First-principles data

DFT (r2SCAN) gives wurtz-stannite CdCu₂SiSe₄ an E_form of -0.47 eV atom⁻¹.

DFT (PBE) gives YNiAs in P4/nmm an E_form of -0.97 eV atom⁻¹.

DFT (PBE) gives LiSi in I41/a an E_form of -0.20 eV atom⁻¹. Measurements on LiSi (I41/a) find a formation enthalpy of -36.61 kJ/mol (powder, 298 K).

DFT (r2SCAN) gives PtCsSb in P6̄m2, #187 an E_form of -0.45 eV atom⁻¹.

DFT (r2SCAN) gives Pt4AlSi in P31m an E_form of -0.71 eV atom⁻¹.

DFT (r2SCAN) predicts that Co₇Mn in R3̄m, #166 has an E_form of 0.04 eV atom⁻¹.

r2SCAN+D3 predicts that BaZn2BiSb in Pnma has an E_form of -0.57 eV atom⁻¹.

DFT (r2SCAN) gives LiSn in P2/m an E_form of -0.33 eV atom⁻¹. When LiSn (ζ) is measured, the formation enthalpy is -70.2 kJ/mol.

DFT (r2SCAN) predicts that BeSO4 in I-4 has an E_form of -1.98 eV atom⁻¹. As measured, it has a formation enthalpy of -1194.5 kJ/mol (α, tetragonal, 298 K).

r2SCAN+rVV10 predicts that GaOHF₂ in C2, #5 has an E_form of -2.26 eV atom⁻¹.

DFT (r2SCAN) gives NbKSe₂ in P6₃/mmc, #194 an E_form of -1.18 eV atom⁻¹.

DFT (r2SCAN) gives PtBaGe₂As in I4mm, #107 an E_form of -0.74 eV atom⁻¹.